Simulation summary

ordered HfTe$_{0.75}$Se$_{0.25}$ (C2)
functional: RPA@r²SCAN
formation energy from the elements: -0.83 eV/atom

Ag$_2$RuSc$_3$ (P4/mmm), on the lattice of Sc3RuPt2
functional: r2SCAN
product of resistivity and electron mean free path along the c direction: 8.503 10⁻¹⁶ Ω m²

MgZn2P2 (P-3m1)
functional: HSE06
calculated band gap: 1.20 eV

AlGaPSb (R3m)
functional: PBEsol
bulk modulus B: 66 GPa

Cu3As2O8 (P-1)
functional: vdW-DF-cx
remark: not the ground state
electronic density of states near the Fermi level (within about 0.4 eV): 0.346 states/eV per atom
spin polarization ratio near the Fermi energy: -1.72 %
maximum local spin moment: 0.500 μ_B

ordered Ta$_{0.25}$Nb$_{0.75}$C (Pm-3m)
functional: PBEsol
lowest ω$_{opt}$(Γ) (< 0 if imaginary): 171.4 cm-1

lead metaantimonate (PbSb$_2$O$_6$) (C2/m)
functional: HSE06
formation energy from the elements: -1.27 eV/atom

BeCdSe$_2$ (I-42d)
functional: DD-RSH-CAM
calculated band gap: 3.21 eV

CaF2-type nickel disilicide, +2% biaxial strain in the (001) plane
functional: r²SCAN+rVV10
atomic volume: 13.1 Å^3/atom
observed: unstrained NiSi2 (Fm-3m): volume 13.17 Å³/atom (diffraction)

NaCl-type strontium monoxide, +2.25% uniaxial strain along [001]
functional: rigid-ion Morse (force field)
atomic volume: 17.3 Å^3/atom
observed: unstrained SrO (Fm-3m): volume 17.19 Å³/atom (298 K, diffraction)

AlAsBi$_3$Ga$_3$ (Pmm2)
functional: r2SCAN
ρ: 6.603 g/cm³
mean distance to the closest neighbouring atom: 2.611 Å
lattice constant a: 4.357 Å
b: 8.760 Å
lattice parameter c: 6.181 Å
mean distance between the bismuth site and the 4 closest atoms: 2.732 Å

Ag$_4$V$_3$ (P6/mmm), on the lattice of V3Pd4
functional: r2SCAN
mean distance to the closest neighbouring atom: 2.508 Å
mean radius of the first coordination shell around the silver site: 2.854 Å

CaGaHf (P4/nmm)
functional: PET-MAD-S 1.6 (machine-learned potential)
atomic volume: 24.9 Å^3/atom

Cd$_4$Hg$_2$SeTe$_5$ (P3m1), on the lattice of Hg2Zn4SeTe5
functional: SOGGA
calculated band gap: 0.00 eV

Cd2AlPO2 (Cmc21)
functional: r²SCAN+D3(BJ)
remark: doubtful
static k value: 11.3

Br$_2$CsIn (R-3m)
functional: PBEsol
CBM effective mass: 0.44 m₀